Simulation summary

Task: estimate the PBEsol result for ordered ZnSiAs1.5Sb0.5 [C2, monoclinic].
Answer: unit-cell edge length a 12.48 Å, b-axis length 5.695 Å, unit-cell parameter c 5.721 Å, theoretical density 4.872 g/cm3, average distance from each atom to its closest neighbor 2.414 Å and angle β between the conventional lattice vectors a and c 116.6 °

Q: What does HSE06 give for Sc2In3AlN6 [P3m1, trigonal] ((0001) in-plane biaxial strain of +2.4%)?
A: The (0001) out-of-plane strain is -1.081 %.

Q: What does GLLB-SC give for V2O5 [Pbam, orthorhombic] (remark: doubtful)?
A: The hole effective mass (harmonic mean over directions) is 2.397 m₀.

Q: What does r2SCAN give for CuZr [Cm, monoclinic] (uniaxial strain ε = -4.5% along [001])?
A: The longest Zr–neighbour distance in the first coordination sphere is 3.425 Å and the average strain perpendicular to the loading direction is 1.945 %.

Task: estimate the HSE06 result for PbSnO3 [R-3, rhombohedral] (uniaxial strain ε = +4.5% along [1-100]).
Answer: calculated energy gap 3.90 eV
In experiments on unstrained PbSnO3 (Fd-3m), the band gap is 2.8 eV (powder, UV-vis diffuse reflectance).

Q: What does PBEsol give for Cd2Mg5S7 [R3m, rhombohedral]?
A: The hole effective mass (harmonic mean over directions) is 0.615 m₀.

Q: What does PBE+U give for Eu3Pt4Al4 [Cmcm, orthorhombic]?
A: The magnetization M is 1.96 Bohr magnetons per atom.

Task: estimate the vdW-DF-cx result for CuSnGeO5 [C2/c, monoclinic].
Answer: max. atomic spin moment ms 0.578 μB

Task: estimate the LAK result for Ga3Al5N7Sb [P3m1, trigonal].
Answer: calculated energy gap 0.00 eV

Q: What does HSE03 give for Rb3VTe4 [I-43m, cubic] (in the K3VTe4 lattice)?
A: The calculated Eg^dir is 1.272 eV.

Q: What does PBEsol give for MgSiO3 [P21/c, monoclinic] ((100) in-plane biaxial strain of +1%)?
A: The conduction-band effective mass is 0.42 m₀.

Task: estimate the r2SCAN result for Sr2SnO4 [P21/c, monoclinic] (uniaxial strain ε = -0.8% along [010]) (remark: doubtful).
Answer: hole effective mass (harmonic mean over directions) 3.774 m₀

Task: estimate the MACE-MPA-0 (machine-learned potential) result for TaNbB3 [Amm2] (+1% uniaxial strain along [010]).
Answer: atomic volume 10.2 Å^3/atom

Q: What does PET-OMat-S (machine-learned potential) give for Ti5Pb3 [Cmmm, orthorhombic]?
A: The ΔEf is 0.03 eV per atom.

Q: What does PBEsol give for Mg6MnAs2 [P-62m, hexagonal] (uniaxial strain ε = -1.5% along [0001])?
A: The atomic volume is 19.6 Å^3/atom.

Q: What does LDA (VWN) give for Te2O2SeS [Pm, monoclinic]?
A: The hole effective mass (harmonic mean over directions) is 0.834 m₀.